First-principles data

Ni3Al2Se6 (No. 164) by r2SCAN+rVV10 => formation energy per atom -0.64 eV per atom
In2Al4AsP5 (No. 8) by r2SCAN+rVV10 => volume 22.3 Å³ per atom
dimorphite (tetraarsenic trisulfide) by r2SCAN meta-GGA => volume 28.6 Å³ per atom; vs expt.: volume = 26.08 Å³/atom (diffraction)
Ta2Re (No. 139) by r2SCAN meta-GGA => volume 16.8 Å³ per atom
BiAlS2 (101) surface (No. 13) by r2SCAN meta-GGA => surface energy γ 0.43 J/m²
NaAlTe2 (Pna21), (100) surface, against: water by r2SCAN+rVV10 => VBM depth below vacuum (semi-local functional) 6.05 eV, E_vac − E_CBM (semilocal DFT) 3.30 eV
TlGeCl3 (Pna21) by derived from a search for surface states (r2SCAN+rVV10) (remark: may differ on a face or cut of like energy) => semilocal Eg(surface)/Eg(bulk) 97 %
GaOBr (gallium oxybromide) (No. 29), nitrogen-on-oxygen substitution by the study of a defect in HSE06 (on r2SCAN+rVV10's structures) => defect acceptor ionization energy EA − EV calculated with HSE06 1.02 eV, HSE06 trap depth of the deepest defect level, relative to the nearest band edge 1.02 eV
Ti2IrO6 (No. 136) by r2SCAN meta-GGA => maximum on-site magnetic moment 0.44 μ_B, Js 0.12 T, energy change from FM to the most stable non-FM ordering 13 meV per magnetic atom
Ca23PtSb8(BO3)8 (P-6m2) by r2SCANh => computed band gap with SOC 0.62 eV, density 3.68 g/cm³, energy relative to competing phases 93 meV atom⁻¹
La2IrO6 (No. 14), neutral vacancy on the oxygen sublattice by r2SCAN meta-GGA => net moment change per monovacancy (ΔM_vac) 2.01 μ_B
CsLi2NbS4 (No. 40) by r2SCAN meta-GGA => density 2.65 g/cm³, energy relative to competing phases 6 meV atom⁻¹, crystal binding energy relative to isolated atoms 4.16 eV per atom
MgIr (P63/mmc), face: (0 0 1) by a learned potential, on slabs that it relaxed and DFT didn't => ⟨γ⟩_Wulff (MLIP-relaxed slabs, not DFT-relaxed) 1.70 J/m², Wulff area fraction of the main facet family from slabs relaxed with a machine-learning potential but not with DFT 25 %, flatness of the equilibrium crystal shape from slabs relaxed with a machine-learning potential rather than DFT 1.12, equilibrium morphology elongation (slabs optimised with an ML potential, not with DFT) 1, ECS sphericity from MLFF-relaxed slabs without DFT relaxation 0.97, A({001})/A_total in the Wulff construction (slabs relaxed by MLIP only, not DFT) 16 %
ErOF (erbium oxyfluoride) (No. 14) by r2SCAN meta-GGA (remark: 4f levels left out) => computed band gap 5.53 eV
Nb2Sb3S4 (No. 6) by r2SCAN+D4 => volume 23.1 Å³ per atom
La6Ac2O10NF (No. 6) by r2SCAN meta-GGA => volume 17.1 Å³ per atom
TlBiMoO5 (No. 2) by r2SCAN meta-GGA => volume 18.5 Å³ per atom
GdAl23Ge6O48 (No. 6) by PBE0 => formation energy per atom -2.83 eV per atom
La2Bi4Sn6O21 (No. 43) by the study of doping limits (r2SCAN, against HSE06's band edges) => p-type pinning energy relative to the VBM 1.55 eV, n-type doping limit (E_CBM − EF) 1.20 eV
La2Ir2O (110) surface (No. 227) by r2SCAN meta-GGA => surface energy γ 1.17 J/m²
Mg2SnS4 (No. 62) by r2SCAN meta-GGA => density 3.22 g/cm³, energy relative to competing phases 10 meV atom⁻¹, crystal binding energy relative to isolated atoms 3.78 eV per atom; vs expt.: density = 3.237 g/cm³ (orthorhombic, single crystal, calculated from X-ray cell)
KLiNb2O4 (R-3m) by r2SCAN meta-GGA => computed smallest direct gap 1.85 eV
CaMnO2 (No. 166) by r2SCAN meta-GGA => density 4.34 g/cm³, energy relative to competing phases 45 meV atom⁻¹, crystal binding energy relative to isolated atoms 5.26 eV per atom
PdS2 (palladium disulfide) (No. 14), (100) surface plane by r2SCAN+rVV10 => surface energy γ 0.24 J/m²